With DFT (PBEsol), we obtain for Pb$_3$SnHf$_2$O$_9$ (space group P4/mmm) a density of 9.994 g cm⁻³, an average nearest-neighbor distance of 2.210 angstrom, a cell length a of 4.105 angstrom, a length of lattice vector c of 12.24 angstrom and an average distance from the Hf site to its 6 nearest neighbors of 2.051 angstrom.

With TPSS, we obtain for TeSO$_6$ (space group R$\bar{3}$) (under 4.5 GPa pressure) a calculated E$_g$ (direct) of 1.650 eV.

With MACE-MPA-0 (machine-learned potential), we obtain for Rh$_6$PtNi (space group P$\bar{6}$m2) an isotropic shear modulus μ (Hill approximation) of 97.01 GPa, an E$_{VRH}$ of 257.4 GPa, an elastic modulus C$_{11}$ of 434.7 GPa, an elastic modulus C$_{12}$ of 198.0 GPa, an elastic modulus C$_{13}$ of 158.0 GPa and an elastic modulus C$_{33}$ of 353.6 GPa.

Calculations on TaVS5 (space group P21/m) with r2SCAN meta-GGA yield a calculated bandgap energy of 0.9 eV.

Calculations on antifluorite dimagnesium plumbide with r2SCAN meta-GGA (remark: without LO-TO splitting) yield a highest optical phonon frequency at Γ of 216 cm⁻¹.

Calculations on γ-TiCu (space group P4/nmm) (-0.75% uniaxial strain along [110]) with EAM (force field) yield a strain energy per atom of 0.246 meV per atom and a σ$_{uniaxial}$ (tensile > 0) of -0.789 GPa.

Calculations on ErMn$_6$Si$_3$P (space group P$\bar{6}$m2) with DFT (PBE) yield a cell length a of 6.914 angstrom and a length of lattice vector c of 3.526 angstrom.

With MACE-MPA-0+D3(BJ) (machine-learned potential), we obtain for Sr$_2$HfTiO$_6$ (space group P4mm) (under biaxial strain of +1.5% in the (001) plane) a strain energy per atom of 6.221 meV per atom and a mean in-plane stress σ$_∥$ (positive = tensile) of 4.959 GPa.

With HSE06@PBE, we obtain for W3MoSe6Te2 (space group Pmm2) a calculated bandgap energy of 1.2 eV.

Calculations on titanium orthosilicate (space group Cmmm) (under biaxial strain of -0.5% in the (001) plane) with DFT (PBE) (remark: without LO-TO splitting) yield a highest optical phonon frequency at Γ of 837 cm⁻¹.

With RPBE, we obtain for Li$_2$TaSbO$_6$ (space group R3) (remark: doubtful: it includes the strain energy of another functional's geometry) an enthalpy of formation of -2.0 eV atom⁻¹.

Calculations on Mg$_2$ScPO$_2$ (space group I4/mmm) (under 4 GPa pressure) with DFT (PBEsol) yield a V/N of 13 Å³ per atom.

Calculations on Ti$_4$GaC$_2$Bi (space group P$\bar{6}$m2) (uniaxial strain ε = +1.5% along [0001]) with DFT (PBE) yield an avg. transverse strain ε$_T$ of -0.231 %.

With PBE+U, we obtain for Mn$_6$O$_{11}$F (space group Amm2) a V/N of 10 Å³ per atom.

With rSCAN, we obtain for HfNiGeSi (space group Pm) a calculated bandgap energy of 0.0 eV.

Calculations on ordered Sc$_{0.75}$In$_{0.25}$N (space group P4/mmm) with PET-OMat-S (machine-learned potential) yield a lowest optical phonon frequency at Γ (imaginary shown as negative) of 117.8 cm⁻¹.

With r2SCAN meta-GGA, we obtain for KScZr2O6 (space group Pmm2) a V/N of 14 Å³ per atom.

With EAM (force field), we obtain for palladium an isotropic shear modulus μ (Hill approximation) of 49.39 GPa, an E$_{VRH}$ of 136.6 GPa, an elastic modulus C$_{11}$ of 232.8 GPa, an elastic modulus C$_{12}$ of 175.7 GPa, an elastic modulus C$_{44}$ of 71.30 GPa and a Poisson's ratio ν$_H$ in the Hill approximation of 0.383. Experimentally, it has a shear modulus of 46 GPa, a Young's modulus of 117 GPa (fcc), a C11 of 234.1 GPa, a C12 of 176.1 GPa (0 K, adiabatic), a C44 of 71.7 GPa (at room temperature, on a single crystal) and a Poisson's ratio of 0.39 (fcc, 298 K, annealed).

Calculations on In$_2$Sn$_5$ (space group C2/m) (uniaxial strain ε = +1% along [100]) with DFT (PBE) yield a cell length a of 4.876 angstrom, a lattice parameter b of 4.321 angstrom, a length of lattice vector c of 18.73 angstrom, a density of 6.940 g cm⁻³, an average nearest-neighbor distance of 3.246 angstrom and a shortest In–neighbor distance in the first coordination shell of 3.257 angstrom.

Calculations on Ti$_2$Ta$_2$Si$_3$Ge (space group Pmm2) with DFT (PBE) (remark: doubtful: it includes the strain energy of another functional's geometry) yield an enthalpy of formation of -0.4 eV atom⁻¹.

Calculations on EuLaZn$_5$Sn (space group Cmcm) with PBE+U yield a calculated band gap on the k-point mesh, which may exceed the true gap (0 if below 0.1 eV) of 0.00 eV.

Calculations on Sr$_2$NbZrO$_6$ (space group P4/mmm) with LAK (remark: doubtful: it includes the strain energy of another functional's geometry) yield an enthalpy of formation of -3.4 eV atom⁻¹.

Calculations on K2NiF4-type dibarium stannate (under biaxial strain of -1.2% in the (001) plane) with PBE0@PBE yield a calculated bandgap energy of 4.9 eV.

Calculations on MgTaNbO$_6$ (space group P4$_2$nm) (under biaxial strain of +1.5% in the (001) plane) with DFT (PBEsol) yield a calculated bandgap energy of 2.4 eV.

Calculations on SnGe$_2$O$_6$ (space group C222) (with the lattice vectors of SnSi$_2$O$_6$) with DFT-LDA yield a calculated E$_g$ (direct) of 2.742 eV.

Calculations on MnFe$_2$Ni$_3$ (space group P4/mmm) with DFT (PBEsol) yield a magnetic moment per atom of 1.3 μB per atom.

With DFT (PBEsol), we obtain for GeSiN$_2$O (space group Cm) a cell length a of 5.649 angstrom, a lattice parameter b of 9.142 angstrom, a length of lattice vector c of 5.007 angstrom, a density of 3.718 g cm⁻³, an average nearest-neighbor distance of 1.721 angstrom and a β (conventional cell) of 90.51 degrees.

With DFT (PBE), we obtain for vanadium(IV) telluride (space group P$\bar{3}$m1) a V/N of 27 Å³ per atom. When VTe2 (C2/m) is measured, the volume is 24.47 Å³/atom (diffraction).

With DFT (PBE), we obtain for scandium orthoaluminate (space group R3c) (under biaxial strain of +2% in the (0001) plane) (remark: doubtful) an effective mass of electrons of 3.51 m0.

With PET-MAD-S 1.6 (machine-learned potential), we obtain for ordered Ta$_{1.5}$Nb$_{0.5}$O$_5$ (space group Pm) (under biaxial strain of +0.8% in the (001) plane) a strain energy per atom of 1.330 meV per atom and a mean in-plane stress σ$_∥$ (positive = tensile) of 1.995 GPa.

Calculations on ordered Mg$_{0.5}$Zn$_{0.5}$Se (space group P3m1) with DFT (PBE) (remark: without LO-TO splitting) yield a highest optical phonon frequency at Γ of 282 cm⁻¹.

With DFT (PBEsol), we obtain for YMoSi (space group P4/nmm) an enthalpy of formation of -0.6 eV atom⁻¹.